Computed values

Mg6RuGa2 (P-62m, No. 189) / r2SCAN / Im ε_inter at ħω = 3 eV: 17 / Im ε_inter at ħω = 5 eV: 2.8
Nb2Ni3Cu (P63/mmc) / r2SCAN / average volume per atom: 13.0 Å³/atom
AgNpO2(SeO3) (P-1, No. 2) / r2SCAN+U / shortest Se–O distance: 1.68 Å / shortest Np–O distance: 1.85 Å / shortest Ag–O distance: 2.33 Å
Bi2OS2 (C2/m, No. 12) / HSE06 / theoretical minimum vertical gap between the valence and conduction bands: 2.15 eV / theoretical band gap with SOC: 1.59 eV / theoretical E_g^dir (with SOC): 1.59 eV [experimental value: Bi2OS2 (tetragonal layered, CeOBiS2 type, P4/nmm): band gap 0.99 eV (powder, diffuse reflectance); Bi2OS2 (P4/nmm): optical gap 0.99 eV (from a Tauc plot that assumes a direct transition, at an unstated temperature, by diffuse reflectance, on a powder)]
Co3Ir (P-6m2, No. 187), Mössbauer signal from 193Ir nuclei / r2SCAN / Ir isomer shift δ (vs. Ir metal): 0.89 mm/s
Hf6TaIn5 (Cmmm, No. 65) / r2SCAN / CIELAB lightness L*: 77 / a* value: 0.00 / b*: 1 / CIE 1976 a,b chroma: 1
URuH5 (Immm, No. 71) / r2SCAN / ratio of absorption cross-section to particle volume for a small sphere suspended in water at wavelengths of 400 to 700 nm: 12 μm²/μm³ / ratio of absorption cross-section to particle volume for a small sphere suspended in water at wavelengths of 700 to 1350 nm: 5.5 μm²/μm³
C4H4BrKN2O3 (P2_1/c, No. 14) / r2SCAN+rVV10 / bulk modulus K: 20 GPa